DFT results

compound	symmetry	case	functional	remark	E_vac − E_CBM [eV]	experimental value
CdZn4SeTe4	Imm2	(100) surface, 6.4 Å film	r²SCAN+D3(BJ)	-	3.52	-
Cu2MgGeSe4	I-42m	(100) surface plane, 11.4 Å film	r²SCAN	-	5.18	-
Pt4S3Se5	-	sheet	PBEsol	doubtful	4.36	-
Al2GaAs3	Pmn2_1	(100) surface plane, 12.1 Å film	MS2	-	4.18	-
CdClI	P21/m	sheet, 2 layers	r²SCAN+D3(BJ)+SOC	-	3.45	-
CdBr2	R-3m	sheet, 3 layers	MVS	-	3.58	-
CdPb2SeTe2	C2/m	(110) surface plane, 4.2 Å film	TM	-	3.27	-
AcOH	R-3m	(10-10) surface, 4.8 Å film	HISS	-	1.87	-
LuSeO3Cl	Pnma	(010) surface plane, 3.4 Å film	r²SCAN	-	1.94	-
NiPt2Cs2Se4	Fmmm	(110) surface plane, 5.7 Å film	r²SCAN+rVV10	-	3.38	-
Pb2SeTe	P2/m	(110) surface, 7.7 Å film	EV93	-	3.45	-
MoTe2	P6_3mc	sheet, 1 layer	LDA	-	3.90	MoTe2 (P63/mmc): electron affinity 4.14 eV (film, 5.6 nm, UPS valence edge combined with the Tauc gap)
Rb2PBr5	-	(100) film, about 12 Å thick (on the ordered crystal's own axes), with I for the outermost Br	LDA	-	3.80	-
AlOCl	Pca21	sheet, 2 layers	r²SCAN+rVV10	-	3.52	-
Al3In2P5	C2	(100) surface plane, 17.8 Å film	HSEsol	-	3.39	-
ZnHgTe2	Pna2_1	(010) surface plane, 8.9 Å film	HSEsol	-	3.69	-
AlGa4P5	R3m	(11-20) surface plane, 3.8 Å film	r²SCAN	-	3.67	-
K2RbP	Fm-3m	(110) surface plane, 14.0 Å film	LDA	-	2.56	-
SnPb2S3	Imm2	(100) surface plane, 8.3 Å film	SCAN	-	3.44	-
SnZn2SiAs4	I-42m	(100) surface plane, 14.2 Å film	HSE06	-	4.65	-
CaMgGe	P4/nmm	(001) surface, 14.6 Å film	HSE12s	-	1.71	-
4H-AgI	P63mc	sheet, 2 layers	HISS	-	3.42	-
NbEuNaKO5	P4/nmm	(100) surface plane, 5.6 Å film	HSE06	-	2.45	-
Mg2SrAs2	P-3m1	(10-11) surface plane, 13.5 Å film	r²SCAN	-	2.11	-